Computed values

| Compound | Space group | Theory | Average volume per atom [Å^3/atom] | measured |
|---|---|---|---|---|
| rhombohedral GeBi2Te4 | R3m, rhombohedral | rev-vdW-DF2 | 32.6 | GeBi2Te4 (R-3m): volume 29.61 Å³/atom (diffraction) |
| trigonal AlB2P3 | P3m1, trigonal | DFT-PBE | 14.5 | - |
| trigonal NbLiO3 | - | PW91 | 10.9 | volume 10.61 Å³/atom (293 K, diffraction) |
| trigonal NbTa2Sr3O9 | P-3m1, trigonal | DFT-r2SCAN | 13.1 | - |
| monoclinic B12P6As3BiSb2 | Pm, monoclinic | DFT-r2SCAN | 13.7 | - |
| hexagonal ZnAu | P63/mmc, hexagonal | SevenNet-l3i5 (machine-learned potential) | 19.3 | ZnAu (Pm-3m): volume 15.58 Å³/atom (diffraction) |
| In2AlP3 | P1 | PET-OMAD-S (machine-learned potential) | 23.6 | - |
| NbMo | Cmmm | DFT-PBE | 16.8 | - |
| rock-salt NaF | Fm-3m, cubic | DFT-PBE | 12.9 | volume 12.49 Å³/atom (341 K, diffraction) |
| trigonal Nb3NaK2O9 | P3m1, trigonal | DFT-PBE | 13.2 | - |
| hexagonal Na3Sb | P63/mmc | PET-OMat-S (machine-learned potential) | 29.9 | volume 29.48 Å³/atom (diffraction) |
| orthorhombic Pt2GeSi | Pmc21, orthorhombic | PET-OMat-S (machine-learned potential) | 16.1 | - |
| LaAlO3 | I4/mcm | PET-OMat-S+D3(BJ) (machine-learned potential) | 10.9 | LaAlO3 (Pm-3m): volume 11.08 Å³/atom (diffraction) |
| rhombohedral TiZrN2 | R-3m, rhombohedral | PET-MAD-S 1.6 (machine-learned potential) | 10.8 | - |
| wurtzite GaN | P63mc | Stillinger-Weber (force field) | 11.5 | volume 11.52 Å³/atom (diffraction) |
| monoclinic SnVS4 | C2/m, monoclinic | DFT (LDA) | 18.6 | - |
| cubic Cr2MgSe4 | Fd-3m, cubic | DFT-PBEsol | 21.3 | - |
| rock-salt InN | Fm-3m, cubic | LAK | 13.0 | InN (P63mc): volume 15.39 Å³/atom (diffraction) |
| monoclinic In2TeSe | Cm, monoclinic | r2SCAN+D3(BJ) | 32.8 | - |
| chalcopyrite ZnSnP2 | I-42d | DFT-PBEsol | 22.3 | - |
| orthorhombic Hf3SnO8 | Immm, orthorhombic | DFT-PBE | 12.8 | - |
| rhombohedral Li4PCl | R-3m, rhombohedral | MACE-MPA-0+D3(BJ) (machine-learned potential) | 16.1 | - |
| orthorhombic CoFeB2 | Pmn21, orthorhombic | DFT-PBEsol | 7.6 | - |
| LN-type SnZnO3 | - | rigid-ion Morse (force field) | 11.0 | - |
| BiAsSb2S6 | Cm | r2SCAN+D3(BJ) | 24.9 | - |
| trigonal CrSbS3 | P3m1, trigonal | rev-vdW-DF2 | 22.5 | - |
| Al4In2WO12 | P1 | MACE-MPA-0+D3(BJ) (machine-learned potential) | 10.4 | - |
| orthorhombic Co2PtSi6 | Immm, orthorhombic | PET-OMat-S (machine-learned potential) | 13.9 | - |
| WMoS3Se | Pm | PBE+D3(BJ) | 18.0 | - |
| cubic Al3Co | Pm-3m, cubic | MEAM (force field) | 13.8 | - |
| monoclinic Al2Ga3PSb4 | Cm, monoclinic | DFT-PBE | 28.0 | - |
| tetragonal TaC | I4/mmm, tetragonal | DFT-PBE | 11.2 | TaC (Fm-3m): volume 11.04 Å³/atom (diffraction) |